Simulation summary

When Rh2SnAs (P21/c, No. 14) (compare: mixture) is calculated with PBEsol, the PBEsol equilibrium volume is 16.56 A^3/atom and the PBEsol formation energy is -0.572 eV per atom.
We ran r2SCAN on FePt5 (Cmmm, No. 65) and found that its shear modulus μ is 90 GPa and its Young modulus is 242 GPa.
When PtVO4 (I41md, No. 109) is calculated with HSE06, the net magnetic moment μ is 0.0 μB per atom.
When Al2GeTe (I-42d, No. 122) is calculated with HSE06, the theoretical smallest valence-to-conduction band separation at the same k-point is 1.61 eV and the theoretical E_g (with SOC) is 1.45 eV.
When the (210) surface of β-NaFeO2-type magnesium tin nitride is calculated with r2SCAN (remark: may be polar), the γ_surf is 1.9 J m-2.
We ran r2SCAN on Ti2Nb3Mo4 (I4/mmm, No. 139) and found that its mass per unit volume is 8.52 g/cm3, its ΔE vs. competing phases is 48 meV/atom, its cohesive energy of the solid is 5.76 eV per atom and its DOS at E_F is 1.22 per eV per atom.
We ran RPBE on the (112) surface of LaNi2As2 (P4/nmm) and found that its RPBE adsorption energy of H is -0.211 eV, its ΔE_ads(CO) at the RPBE level is -1.35 eV and its E_ads(H) − E_ads(CO) (RPBE) is 1.14 eV.
We ran r2SCAN on the (010) surface of AcTe2S (Cmcm, No. 63) and found that its γ_surf is 0.1 J m-2.
We ran r2SCAN on YCuPb (P63mc, No. 186) and found that its V/N is 22 A^3/atom.
We ran r2SCAN on the (21-30) surface of SrPt3Cu2 (P6/mmm, No. 191) and found that its γ_surf is 1.6 J m-2.
When the (111) surface of L12 TiPd3 (Pm-3m, No. 221) is calculated with RPA, on RPBE's structures, the E_ads(H) from the RPA is -0.61 eV.
We ran HSE06 on LaSnO (P-3m1, No. 164) and found that its mass per unit volume is 6.39 g/cm3 and its ΔE vs. competing phases is 238 meV/atom.
When CuBe2GaTe4 (I-4, No. 82) is calculated with r2SCAN, the shear modulus μ is 35 GPa and the Young modulus is 87 GPa.
We ran HSE06 with spin-orbit coupling where it matters, averaged at 300 K, over all directions on CuCdAlS3 (C2221, No. 20) (carriers: holes) and found that its average hole effective mass (HSE06) is 1.95 m₀.
When W(N3)6 (P-3) is calculated with a fit to the RPA's screening (on r²SCAN's bands), the inverse screening radius is 1.24 Å⁻¹.
When K2Tc3S6 (C2/c, No. 15) is calculated with HSE06, the theoretical smallest valence-to-conduction band separation at the same k-point is 1.75 eV and the theoretical E_g (with SOC) is 1.74 eV.
When Rh5Ga2Al (Pbam) is calculated with r2SCAN, the formation energy per atom is -0.6 eV per atom.
When the (10-10) surface of GaAlN2 (P3m1) is calculated with band alignment in G0W0 (on r²SCAN's bands), the G₀W₀ ionisation potential (IP) is 7.19 eV, the EA (G0W0) is 2.45 eV, the CBM energy above the H⁺/H₂ redox level at pH 7 (G₀W₀) is 1.57 eV, the OER overpotential χ(O₂) supplied by the G₀W₀ valence band edge at pH 7 is 1.94 eV and the limiting driving force for water splitting at pH 7 on the most stable surface (G0W0) is 1.57 eV.
When Ba8Sr23NiO32 (Pmmm, No. 47) is calculated with r2SCAN, the net magnetic moment μ is 0.0 μB per atom.
We ran HSE06 on CdBeSe2 (Pna21, No. 33) and found that its HSE06 differential Raman cross section per unit volume of the most intense peak above 50 cm⁻¹ is 237.9 10⁻⁹ per cm and steradian, its total Raman scattering efficiency above 50 cm⁻¹ (HSE06, LO modes excluded) is 1020.1 10⁻⁹ per cm and steradian, its strongest-peak-to-total Raman area ratio A_peak/A_total (HSE06) is 23 % and its highest Γ-point phonon frequency without LO–TO splitting (HSE06) is 509 1/cm.
When CsAg2BiS3 (P21/c) is measured, the volume is 26.34 Å³/atom (diffraction). We ran r2SCAN on CsAg2BiS3 (P21/c) and found that its V/N is 27 A^3/atom.
When AlB2-type ThAl2 is calculated with RPA on RPBE's orbitals, for r²SCAN's lowest face, the RPA surface energy is 1.56 J m-2.
We ran r2SCAN on the (013) surface of CuHf6N4 (Cmcm, No. 63) and found that its γ_surf is 2.1 J m-2.
We ran r²SCAN+rVV10 on RuIn7Ga8Sb16 (I-42m) and found that its largest site-resolved magnetic moment is 0.56 μB, its spontaneous magnetization is 0.01 T and its FM stabilisation energy against the most favourable competing order is 7 meV per magnetic atom.
When a V_O^{0} center in Li2MnGeO4 (Pmn21, No. 31) is calculated with r²SCAN+U, the total magnetic moment difference (cell with one vacancy minus perfect cell) is 0.00 μB.
When GaSiS3 (P-31m, No. 162) is calculated with r²SCAN+rVV10, the formation energy per atom is -0.7 eV per atom.
We ran r2SCAN on AcRh3Sn2 (P6/mmm, No. 191) and found that its shear modulus μ is 69 GPa and its Young modulus is 176 GPa.
When Mn2FeGe (F-43m, No. 216) is calculated with r2SCAN, the net magnetic moment μ is 0.0 μB per atom.
When the (001) surface of Sc2Si2O7 (scandium disilicate) (P-1, No. 2) is calculated with r2SCAN, the adsorption energy of NH3 at a cation site is -1.23 eV.
When Sr18Co12O35 (P1, No. 1) is calculated with r2SCAN, the mass per unit volume is 5.29 g/cm3, the ΔE vs. competing phases is 28 meV/atom and the cohesive energy of the solid is 5.16 eV per atom.
When the (311) surface of Heusler Ru2FeSn is calculated with r2SCAN, the E_vac − E_F is 4.3 eV.
We ran HSE06 on Sr2As2S5 (Pca21, No. 29) and found that its theoretical band gap E_g is 1.9 eV.